Task: estimate the HSE12s result for Cd2Ge2PSbAs2 (C2).
Answer: computed E_g 0.62 eV

Q: What does DD-r2SCANH give for Si2C3 (I-4m2) (at 10 GPa)?
A: The computed E_g is 2.31 eV.

Q: What does SOGGA11-X give for Ga4P3Bi (P-43m)?
A: The computed E_g is 2.23 eV.

Q: What does TPSSh give for CaV2O6 (C2/m)?
A: The computed E_g is 3.90 eV.

Q: What does HLE17 give for Li2HfN2 (P-3m1)?
A: The computed E_g is 2.18 eV.

Task: estimate the GFN1-xTB (tight binding) result for Al2B5N6P (R3m) (+3% biaxial strain in the (0001) plane).
Answer: computed E_g 0.00 eV

Q: What does RS-DDH+SOC give for Ba2SrPbS4 (P2/m) (on the lattice of Ba2SrPbSe4)?
A: The computed E_g is 3.08 eV.

Q: What does HSE06 give for Ru3LiSi2 (P4/mmm) (cell parameters taken from Ru3ZnSi2)?
A: The computed E_g is 0.00 eV.

Q: What does optB88-vdW give for YPd5Sb (P4/mmm)?
A: The computed E_g is 0.00 eV.

Task: estimate the HSE06 result for Cd2Zn3O5 (R3m) (on the lattice of Mg2Zn3O5).
Answer: computed E_g 1.49 eV
Experiment gives Cd0.4Zn0.6O (alloy, wurtzite, P63mc) an optical gap of 2.95 eV (direct, electrodeposited polycrystalline film, optical transmission).

Q: What does RS-DDH give for β-Li3N (P63/mmc)?
A: The computed E_g is 2.60 eV.
Measurements on Li3N (P6/mmm) find a band gap of 2.2 eV (300 K).

Q: What does rVV10 give for HfZrTiTeSe5 (P1)?
A: The computed E_g is 0.00 eV.

Task: estimate the BLYP result for CaCuO2 (P4/mmm).
Answer: computed E_g 0.00 eV
Measurements on it find a band gap of 1.5 eV.

Q: What does HISS give for InGa2BAs4 (Pm)?
A: The computed E_g is 0.76 eV.

Task: estimate the mBJ result for RbBiS2 (R3m) (cell parameters taken from CsBiS2).
Answer: computed E_g 2.13 eV
In experiments on unstrained RbBiS2 (R-3m), the band gap is 1.36 eV (300 K, thermal gap).

Task: estimate the HSE06 result for Cs4Au4Se2TeS (Imm2) (on the lattice of Rb4Au4Se2TeS).
Answer: computed E_g 2.56 eV